RhAs (Pnma): calculated and measured properties

Volume. Measurements give 15.09 Å³/atom (diffraction). Calculations give 15.28 Å³/atom with a learned potential, on a structure that the potential relaxed and DFT didn't, by a learned potential, on a structure that it relaxed and DFT didn't.